Computed values

Compound; Space group; System; Theory; Remark; Result; experiment
KCdZn2(BO3)2F; P-31c; (0001) surface, ending in Zn over BO3 and, on the other side, ending in KF over Zn; r²SCAN; -; "averaged surface energy E_surf 0.40 J/m2; half the trace of the mean surface stress tensor (tensile positive) 0.3 N/m"; -
La₅AgZn₄; P4/mmm, tetragonal; (001) face, half a layer of Ag termination above La; r²SCAN; -; Δz of surface Ag (positive away from the slab center) -0.04 angstrom; -
LaCo4Zn; P-6m2; neutral Zn vacancy, Zn-rich; r²SCAN; Another defect let the crystal relax to a form that is 8 meV per atom lower, so the crystal may be unstable, though in a metal so small a gain may come from the sampling of k-points; E_f 0.63 eV; -
La6Si7Br3; Pmmn; (011) surface, ending in Br over Si; r²SCAN; -; workfunction 3.31 eV; -
Bi₁₄O₁₆(SeO₄)₅; C2, monoclinic; small hole polaron; r²SCAN; -; "energy gain upon self-trapping 0.50 eV; trap level above the valence band edge 1.24 eV; structural distortion energy ΔE_dist 0.74 eV"; -
monoclinic NiCo₂Se₄; C2/m, monoclinic; (100) face, half a layer of Ni termination above 2 Se; r²SCAN; -; workfunction 4.99 eV; -
Ca₁₄Si₁₉; R3̄c, rhombohedral; neutral missing calcium atom (v(Ca)), Wyck. 6b, frac. coords. 0 0 0, Ca-rich environment; r²SCAN; -; unrelaxed defect formation energy 2.37 eV; -
beta-LaSc₃(BO₃)₄; R32, rhombohedral; -; r²SCAN; -; "ΔE_hull 0.0 meV atom⁻¹; cohesive energy 7.04 eV per atom; ρ 3.80 g/cm3"; LaSc3(BO3)4 (phase not stated): density = 3.8 g/cm³ (single crystal)
β-ZnP₂; P2₁/c, monoclinic; neutral missing zinc atom (v(Zn)), lattice site 4e, (x, y, z) = (0.08, 0.25, 0.39), at the Zn-rich chemical potential; r²SCAN; -; E_f 2.56 eV; -
monoclinic HfO₂; -; fluorine incorporated on the oxygen sublattice (F(O)), Wyck. 4e, frac. coords 0.43 0.17 0.66, defect's lowest-energy growth limit; r²SCAN with HSE06 band edges; -; "defect formation energy ΔHD,q (q = +1, EF = EV) -4.36 eV; defect formation energy ΔHD,q (q = -1, EF = EV) 6.46 eV"; -
Ag2CdGeTe2Se2; C2; (20-1) surface, ending in Ag over Se, from the bulk band edges; r²SCAN+rVV10; -; IP 5.61 eV; -
Ca₃In₂Si₃O₁₂ garnet; -; neutral missing indium atom (v(In)), indium-rich environment; r²SCAN; -; "unrelaxed defect formation energy 10.80 eV; change in total magnetic moment 1 μ_B"; -
MgGeN₂; I4̄2d, tetragonal; nitrogen-on-germanium antisite (N(Ge)); r²SCAN with HSE06 band edges; -; "zero-phonon line for hole capture in charge state 0 2.20 eV; E_rel (h⁺ capture at q = 0) 0.70 eV; average phonon energy ⟨ħω⟩ for hole trapping at a defect of charge 0 56 meV; lower-bound estimate of the Huang–Rhys parameter S for hole trapping in charge state 0 12.5; classical hole capture barrier from the configuration coordinate diagram (initial charge 0) 0.81 eV; emission maximum assuming radiative hole capture by a center of charge 0 1.50 eV"; -
Ba₂Cd(HPO₄)₂(H₂PO₄)₂; P2₁/c, monoclinic; (011) face, BaHO₂ termination above HO, from the bulk band edges; HSE06; -; electron affinity (EA) 1.15 eV; -
Ca₂PtSnO₆; P2₁/c, monoclinic; nitrogen incorporated on the oxygen sublattice (N(O)), reduced coordinates (0.14, 0.2, 0.45), position 4e; DD-RSH-CAM; -; "E(0/−1) - E_VBM 2.64 eV; E_CBM - E(0/−1) 1.07 eV"; -
V2MoO8; C2/m; -; r²SCAN; -; volume per atom 12.5 Å³ per atom; V2MoO8 (Cmm2): volume = 13.18 Å³/atom (diffraction)